Simulation summary

[GGA-PBEsol] MgSbS (Pmn21) (remark: without LO-TO splitting): ω_max(Γ) = 313 1/cm
[GGA-PBEsol] Li7TaO6 (R3), -1.2% biaxial strain in the (0001) plane (remark: without LO-TO splitting): ω_max(Γ) = 752 1/cm
[PET-MAD-S 1.6 (machine-learned potential)] strontium telluride (P6_3/mmc), at 3 GPa (remark: without LO-TO splitting): ω_max(Γ) = 177 1/cm
[GGA-PBEsol] La2Mn2O3Te2 (I4/mmm), -0.8% biaxial strain in the (100) plane (remark: without LO-TO splitting): ω_max(Γ) = 427 1/cm
[GGA-PBEsol] CdSnGeZnO4 (Pm) (remark: without LO-TO splitting): ω_max(Γ) = 590 1/cm
[PET-OMAD-S (machine-learned potential)] YNbN2 (P6_3/mmc), +4.5% biaxial strain in the (0001) plane (remark: without LO-TO splitting): ω_max(Γ) = 603 1/cm
[r²SCAN] Cd3S2Se (P31m) (remark: without LO-TO splitting): ω_max(Γ) = 282 1/cm
[HISS] Rb2YH5 (I4mm) (remark: without LO-TO splitting): ω_max(Γ) = 1364 1/cm
[EAM (force field)] MgAuPd2 (P4/mmm) (remark: without LO-TO splitting): ω_max(Γ) = 338 1/cm
[r²SCAN] BiAlF6 (R-3), at 12 GPa (remark: without LO-TO splitting): ω_max(Γ) = 637 1/cm
[r²SCAN] YSc2In2N5 (Cm), +4.5% biaxial strain in the (001) plane, other dimensions held (remark: without LO-TO splitting): ω_max(Γ) = 564 1/cm
[GGA-PBEsol] FePd5 (P-62m) (remark: without LO-TO splitting): ω_max(Γ) = 234 1/cm
[GGA-PBEsol] SrPtMg2Si (I4mm) (remark: without LO-TO splitting): ω_max(Γ) = 330 1/cm
[MACE-MPA-0 (machine-learned potential)] BaPtGaSn2 (Imm2) (remark: without LO-TO splitting): ω_max(Γ) = 161 1/cm
[PET-OMat-S (machine-learned potential)] Ag2SiSe3 (P2_1/c), -3.6% uniaxial strain along [010] (remark: without LO-TO splitting): ω_max(Γ) = 442 1/cm
[PET-OMat-S (machine-learned potential)] Ca3S2BrCl (Cm) (remark: without LO-TO splitting): ω_max(Γ) = 274 1/cm
[r²SCAN] Co2NbSi2 (I4/mmm) (remark: without LO-TO splitting): ω_max(Γ) = 560 1/cm
[GGA-PBEsol] VZn3Ga3 (R-3m) (remark: without LO-TO splitting): ω_max(Γ) = 291 1/cm
[GGA-PBEsol] BaSiP2O8 (C2/m), -2% uniaxial strain along [010] (remark: without LO-TO splitting): ω_max(Γ) = 1195 1/cm
[DFT-LDA] AgBi3S6 (P-1), +1.6% uniaxial strain along [010] (remark: without LO-TO splitting): ω_max(Γ) = 339 1/cm
[HSE] ordered Hf0.5Ti0.5Au (P4mm), -2.25% biaxial strain in the (001) plane (remark: without LO-TO splitting): ω_max(Γ) = 266 1/cm
[r²SCAN+D3(BJ)] PtTe (R-3m), +1.6% biaxial strain in the (0001) plane, other dimensions held (remark: without LO-TO splitting): ω_max(Γ) = 172 1/cm; vs lab value: PtTe (R-3m): highest zone-centre phonon = 185.1 cm⁻¹ (film, Raman)
[HSE] Ga2Al2As3Sb (C2), -2% biaxial strain in the (001) plane (remark: without LO-TO splitting): ω_max(Γ) = 370 1/cm
[PET-MAD-S 1.6 (machine-learned potential)] Ca2Sn2AsP (P4mm) (remark: without LO-TO splitting): ω_max(Γ) = 340 1/cm
[HSE] MgHg2Zn2Se5 (I-4m2) (remark: without LO-TO splitting): ω_max(Γ) = 314 1/cm
[GGA-PBEsol] RbSnAlF6 (P1) (remark: without LO-TO splitting): ω_max(Γ) = 603 1/cm
[MACE-MPA-0 (machine-learned potential)] ZrV2Al2 (P4/mbm) (remark: without LO-TO splitting): ω_max(Γ) = 375 1/cm
[r²SCAN] HfZrPb (P4/nmm), on the lattice of HfZrSn (remark: without LO-TO splitting): ω_max(Γ) = 190 1/cm
[r²SCAN] Os2O5 (C2/m) (remark: without LO-TO splitting): ω_max(Γ) = 850 1/cm
[MACE-MPA-0+D3(BJ) (machine-learned potential)] Ba2GaO3Br (P4/nmm) (remark: without LO-TO splitting): ω_max(Γ) = 571 1/cm
[GGA-PBEsol] InGa2Al3As6 (P3m1) (remark: without LO-TO splitting): ω_max(Γ) = 372 1/cm
[HSE] LaSc2NS2 (P-3m1) (remark: without LO-TO splitting): ω_max(Γ) = 428 1/cm